{"compound": "tetragonal LaFeAl₂O₆", "space_group": "P4/mmm, no. 123", "method": "optB88-vdW", "largest spin moment on one atom [μB]": 3.886}
{"compound": "monoclinic NaSiVO₅", "space_group": "C2/c, no. 15", "method": "PBE+U", "largest spin moment on one atom [μB]": 0.000}
{"compound": "trigonal WVS₃Se", "space_group": "P3m1, no. 156", "method": "HSE03", "largest spin moment on one atom [μB]": 0.998}
{"compound": "hexagonal EuNi₄B", "space_group": "P6/mmm, no. 191", "method": "PBE+U", "largest spin moment on one atom [μB]": 6.680}
{"compound": "tetragonal Ni₃GeO₅", "space_group": "P4/nmm, no. 129", "method": "PBE+U", "largest spin moment on one atom [μB]": 1.790}
{"compound": "NiBrI", "system": "two-dimensional structure, constrained to the NiClI lattice", "method": "DFT-PBEsol", "largest spin moment on one atom [μB]": 1.216}
{"compound": "Ir3VO6", "space_group": "R3", "method": "DFT (LDA)", "largest spin moment on one atom [μB]": 1.516}
{"compound": "trigonal NiBr₂", "space_group": "P3̄m1, no. 164", "system": "starting from the C2/m structure", "method": "LDA (VWN)", "largest spin moment on one atom [μB]": 1.340, "experiment": "NiBr2 (R-3m): ordered moment 2 μB (for Ni)"}
{"compound": "Ca3V2O7", "space_group": "Cmc21", "method": "PBE+U", "largest spin moment on one atom [μB]": 0.970}
{"compound": "monoclinic FePS₃", "space_group": "C2/m, no. 12", "system": "under biaxial strain of -2.4% in the (001) plane", "method": "rev-vdW-DF2", "remark": "not the ground state", "largest spin moment on one atom [μB]": 3.052, "energy relative to the unstrained cell [meV/atom]": 11.36, "mean in-plane stress, positive in tension [GPa]": -4.018, "experiment": "unstrained FePS3 (monoclinic layered, C2/m): ordered moment 4.52 μB (single crystal, for Fe, 2 K, single-crystal neutron diffraction)"}
{"compound": "rhombohedral Ca₃NiIrO₆", "space_group": "R3̄c, no. 167", "method": "DFT-r2SCAN", "largest spin moment on one atom [μB]": 1.580}
{"compound": "cubic perovskite RbMnF₃", "space_group": "Pm3̄m, no. 221", "method": "DFT-PBE", "largest spin moment on one atom [μB]": 4.786}